KAl2(PO4)2F·4H2O (Pba2): theory against experiment

Density: calculated: r2SCAN+rVV10 2.53 g/cm³; HSE06+D3 2.53 g/cm³ | lab: 2.44 g/cm³ (orthorhombic)
Volume: calculated: HSE06+D3 9.43 Å³/atom; the RPA on the volume (on r2SCAN's orbitals) 9.69 Å³/atom; r2SCAN+rVV10 9.46 Å³/atom | lab: 9.66 Å³/atom (diffraction)